Simulation summary

With MACE-MPA-0 (machine-learned potential), we obtain for EuLaPt2Zn2 (P-3m1) a shear modulus (Hill average) of 17.76 GPa, a Young's modulus (Hill average) of 48.85 GPa, an elastic constant C11 of 112.4 GPa, an elastic constant C12 of 88.28 GPa, an elastic constant C13 of 44.21 GPa and an elastic constant C33 of 64.90 GPa.
Calculations on Mg4Zn3O7 (I4/mmm) (-3% biaxial strain in the (001) plane) with r²SCAN yield a lattice constant a of 2.900 Å, a lattice constant c of 30.54 Å, a density of 5.239 g/cm³, a mean distance to the nearest neighbour of 2.051 Å, a shortest distance from Zn to its first shell of neighbours of 2.051 Å and a longest distance from Zn to its first shell of neighbours of 2.261 Å.
With GGA-PBEsol, we obtain for rhombohedral cobalt platinum silicide Co3PtSi4 (R3, no. 146) a formation energy of -0.61 eV per atom.
Calculations on cubic intermetallic Mg2Sc (Fd-3m, no. 227) with GGA-PBEsol yield a lowest optical phonon at the zone centre (negative if imaginary) of 101.4 cm⁻¹.
With GGA-PBEsol, we obtain for tetragonal intermetallic Cu3Ir (I4/mmm, no. 139) a lowest optical phonon at the zone centre (negative if imaginary) of 144.6 cm⁻¹, a resistivity from phonons at 300 K (in the basal plane) of 14.65 μΩ cm, a resistivity from phonons at 300 K (along c) of 30.04 μΩ cm, an electron-phonon coupling constant λ of 0.181 and an electrons' mean free path at 300 K of 7.976 nm.
With MACE-MPA-0 (machine-learned potential), we obtain for Hf2SbS (R3m) a lowest optical phonon at the zone centre (negative if imaginary) of 80.76 cm⁻¹.
With GFN1-xTB (tight binding), we obtain for cubic copper silicide Cu7Si (Fm-3m, no. 225) (+1% axial strain in the [110] direction) a volume of 14.0 Å³ per atom.
Calculations on trigonal TaSi2C3 (P3m1, no. 156) with DFT-LDA yield a density of states within about 0.2 eV of the Fermi level of 0.422 states/eV per atom.
With r2SCAN+rVV10, we obtain for monoclinic MgGe2I6 (C2/m, no. 12) (remark: without LO-TO splitting) a highest zone-center phonon frequency of 230 cm⁻¹.
With GGA-PBEsol, we obtain for CaIrPtO6 (P312) (remark: without LO-TO splitting) a highest zone-center phonon frequency of 667 cm⁻¹.
Calculations on trigonal cesium calcium manganese bromide Cs2CaMnBr6 (P-3m1, no. 164) with r²SCAN yield a mean electron effective mass of 1.75 electron masses.
With evGW@r2SCAN, we obtain for ScNbO4 (Pnc2) a computed smallest direct gap of 5.874 eV. Measurements on ScNbO4 (monoclinic wolframite-type, P2/c) find a band gap of 4.8 eV (powder, UV-vis diffuse reflectance).
With GGA-PBEsol, we obtain for hexagonal calcium magnesium silicide CaMgSi (P63mc, no. 186) (remark: without LO-TO splitting) a highest zone-center phonon frequency of 321 cm⁻¹.
Calculations on tetragonal lanthanum ruthenium zinc carbide LaRu2Zn2C (P4/mmm, no. 123) with PET-OMAD-S (machine-learned potential) yield a formation energy of -0.28 eV per atom.
With GGA-PBEsol, we obtain for cubic intermetallic KSrHgBi (F-43m, no. 216) (remark: without LO-TO splitting) a highest zone-center phonon frequency of 133 cm⁻¹.
Calculations on rhombohedral magnesium mercury sulfide Mg2Hg3S5 (R-3m, no. 166) with GGA-PBEsol yield a volume of 19.3 Å³ per atom.
Calculations on tetragonal SnGeSeTe (P4mm, no. 99) with SOGGA11 yield a computed band gap of 0.00 eV.
Calculations on hexagonal aluminum carbide AlC2 (P6/mmm, no. 191) (lattice fixed to that of AlB2) with HSE yield a mean Fermi velocity of 9.200 10⁵ m/s.
Calculations on tetragonal titanium gallium antimonide TiGaSb (P4/nmm, no. 129) with GGA-PBEsol yield a resistivity at 300 K of 46.9 μΩ cm.
With GGA-PBEsol, we obtain for orthorhombic intermetallic Nb5Mo (Cmmm, no. 65) (-3.6% axial strain in the [010] direction) (remark: without LO-TO splitting) a highest zone-center phonon frequency of 243 cm⁻¹.
Calculations on rhombohedral silver copper fluoride AgCuF6 (R-3, no. 148) with GGA-PBEsol yield a largest spin moment on one atom of 0.609 μB.
Calculations on rhombohedral intermetallic Pt3Cu2 (R-3m, no. 166) (at 12 gigapascals) with GGA-PBEsol (remark: without LO-TO splitting) yield a highest zone-center phonon frequency of 275 cm⁻¹.
Calculations on monoclinic magnesium niobium oxide MgNb2O6 (C2/m, no. 12) with r²SCAN (remark: doubtful) yield a mean electron effective mass of 1.50 electron masses.
With MACE-MPA-0+D3(BJ) (machine-learned potential), we obtain for trigonal ZrSn2S2Se4 (P3m1, no. 156) a formation energy of -0.79 eV per atom.
With r²SCAN, we obtain for rhombohedral strontium zinc oxide SrZnO2 (R-3m, no. 166) (at 12 gigapascals) a lowest optical phonon at the zone centre (negative if imaginary) of 107.9 cm⁻¹.
Calculations on Ba2AuN (R3m) with GGA-PBEsol yield a volume of 27.0 Å³ per atom.
With optB86b-vdW, we obtain for tetragonal calcium gold gallium germanide CaAu2GaGe (I4mm, no. 107) (lattice fixed to that of CaRh2GaGe) a density of states within about 0.2 eV of the Fermi level of 0.407 states/eV per atom.
With HSE, we obtain for tetragonal intermetallic TiTaHfAl5 (P4/mmm, no. 123) (remark: without LO-TO splitting) a highest zone-center phonon frequency of 313 cm⁻¹.
With HSE, we obtain for tetragonal intermetallic Mg2Pd (I4/mmm, no. 139) (remark: without LO-TO splitting) a highest zone-center phonon frequency of 299 cm⁻¹.
With r²SCAN, we obtain for α-PbO2-type GeO2 (Pbcn, no. 60) a lattice constant a of 4.310 Å, a lattice constant b of 5.326 Å, a lattice constant c of 4.771 Å, a density of 6.346 g/cm³, a mean distance to the nearest neighbour of 1.866 Å and a shortest distance from O to its first shell of neighbours of 1.866 Å. Experimentally, GeO2 (amorphous) has a density of 3.64 g/cm³.
Calculations on TiAlO3 (R-3) (+1% biaxial strain in the (0001) plane, other dimensions held) with r²SCAN yield a mean distance to the nearest neighbour of 1.899 Å, a shortest distance from O to its first shell of neighbours of 1.867 Å and a longest distance from O to its first shell of neighbours of 2.113 Å.
With PBEsol+U, we obtain for tetragonal yttrium tin molybdenum oxide Y2SnMoO8 (I-4, no. 82) a computed band gap of 2.63 eV.